DFT results

Crystal, Symmetry, System, Functional, Remark, Result, experimental value
arcanite (potassium sulfate), -, -, vdW-DF3-opt2, -, computed smallest direct gap 5.49 eV, -
orthorhombic Sb2Se3, Pnma, on the r2SCAN+rVV10 structure, r2SCAN+rVV10 with independent particles and HSE06's gap, at long wavelengths, RI 3.89; optical anisotropy Δn 0.682, "refractive index 4.939 (at 800 nm, crystalline state, ellipsometry)"
Cs₂ZnGe₃S₈, "P2₁/c, monoclinic", -, HSEsol, it relaxed far from the starting structure, ΔH_f -0.83 eV atom⁻¹, -
LiOH, P4/nmm, -, r2SCAN+D3, -, mean atomic volume 8.3 Å^3/atom, volume 9.08 Å³/atom (diffraction)
Tl-2212, "I4/mmm, tetragonal", -, r2SCAN meta-GGA, -, cohesive energy 4.41 eV atom⁻¹, -
Fe₂BP₃O₁₂, "P6₃/m, hexagonal", -, BEEF-vdW, -, mean atomic volume 12.0 Å^3/atom, "volume 11.52 Å³/atom (293 K, diffraction)"
dysprosium gallium garnet (Dy₃Ga₅O₁₂), -, -, DFT (PBEsol), -, high-frequency relative permittivity 4.21, -
zinc-blende ZnSe, F-43m, -, r2SCAN0, -, high-frequency relative permittivity 5.70, electronic permittivity 6.1 (zincblende)
monoclinic chromium(III) chloride, -, -, DFT (PBEsol), -, lattice constant a 5.935 Å; b 10.278 Å; unit cell dimension c 6.452 Å; β angle 106.67 deg, "a = 5.96, b = 10.319, c = 6.116 Å (monoclinic, powder, 293 K, neutron diffraction, on the paper's own axes)"
titanium tin carbide MAX phase, "P6₃/mmc, hexagonal", -, RPBE, -, aggregate shear modulus 87.3 GPa; isotropic modulus of elasticity E 213 GPa; orientation-averaged Poisson's ratio 0.220; C11 247 GPa; C12 77.1 GPa; C13 62.9 GPa, "shear modulus 83.9 GPa, Young's modulus 207.4 GPa, Poisson's ratio 0.24"
aragonite calcium carbonate, -, -, HSEsol, -, lattice constant a 5.649 Å; b 4.917 Å; unit cell dimension c 7.892 Å, "a = 5.74, b = 4.961, c = 7.967 Å (diffraction, on the paper's own axes)"
rock salt vanadium monoxide, -, -, HSEsol, in its own antiferromagnetic order, magnetization M 0.00 μB/atom, -
phase II cesium nitrate, -, -, DFT (PBE), -, lattice constant a 11.205 Å; unit cell dimension c 7.926 Å, "a = 10.95, c = 7.8 Å (diffraction)"
gahnite (zinc aluminate), -, -, r2SCAN+D4, -, static relative permittivity 8.5, "static permittivity 8.5 (spinel, ceramic, at microwave frequency)"
NbIr, P4/mmm, -, OFR2, -, mean atomic volume 15.7 Å^3/atom, volume 15.65 Å³/atom (diffraction)
scandium fluoride, "Pm3̄m, cubic", -, BEEF-vdW, -, C33 220 GPa; C44 18.8 GPa; C66 18.8 GPa, -
potassium tetracyanocadmate, "Fd3̄m, cubic", -, r2SCAN meta-GGA, -, C33 21.9 GPa; C44 2.5 GPa; C66 2.5 GPa, -
V2CAs, P63/mmc, -, r2SCAN0, -, magnetization M 0.00 μB/atom, -
La3CuO2S3, Pnma, on the r2SCAN structure, HISS, -, computed electronic band gap 2.17 eV, -
EuPO4, P21/c, -, DFT (PBEsol), -, mean atomic volume 11.8 Å^3/atom, volume 11.57 Å³/atom (diffraction)
zirconium tin carbide MAX phase, -, -, r2SCAN+D3, -, mean atomic volume 17.8 Å^3/atom, -
K2Mo3O10, C2/c, -, HSEsol, "of the electrons alone, at long wavelengths", RI 1.73; optical anisotropy Δn 0.0773, -
chalcopyrite ZnGeAs2, I-42d, on the r2SCAN structure, G0W0 from PBE, -, computed electronic band gap 0.72 eV, band gap 1.16 eV (chalcopyrite)
AgAsSe₂, "R3̄m, rhombohedral", -, r2SCANh, -, lattice constant a 3.888 Å; unit cell dimension c 19.639 Å, "a = 3.915, c = 20.376 Å (diffraction)"
spinel tricobalt tetrasulfide, -, -, DFT-LDA, -, ΔH_f -0.65 eV atom⁻¹, formation enthalpy -359.2 kJ/mol (298 K)
K₄Ge(P₂S₆)₂, "C2/c, monoclinic", -, revPBE, it relaxed far from the starting structure, lattice constant a 14.119 Å; b 8.484 Å; unit cell dimension c 25.197 Å; β angle 106.47 deg, -
K₃SmGa₃B₁₂S₁₂I, "P6₃22, hexagonal", with r2SCAN cell and atomic positions, LC-ωPBE, 4f levels left out, computed electronic band gap 8.53 eV, optical gap 2.35 eV (diffuse reflectance)
alpha-tin selenide, "Pnma, orthorhombic", geometry: r2SCAN-rVV10, RPA, from white Sn, ΔH_f -0.51 eV atom⁻¹, formation enthalpy -0.466 eV/atom (298 K)
tungsten oxytetrafluoride, "P1̄, triclinic", -, LAK, -, mean atomic volume 13.5 Å^3/atom, WOF4 (C2/m): volume 14.86 Å³/atom (diffraction)
tetragonal zircon bismuth vanadate, "I4₁/amd, tetragonal", -, HSE06+D3, -, mean atomic volume 13.9 Å^3/atom, volume 14.63 Å³/atom (diffraction)
praseodymium hexaboride, "Pm3̄m, cubic", -, DFT-LDA, -, ΔH_f -0.48 eV atom⁻¹, -
Nb₂CAs MAX phase, "P6₃/mmc, hexagonal", -, optB88-vdW, -, longitudinal elastic wave velocity 6.85 km s⁻¹; transverse sound velocity v_t 3.93 km s⁻¹; θ_D 530 K, "Debye temperature 520 K (211 MAX phase, calorimetric)"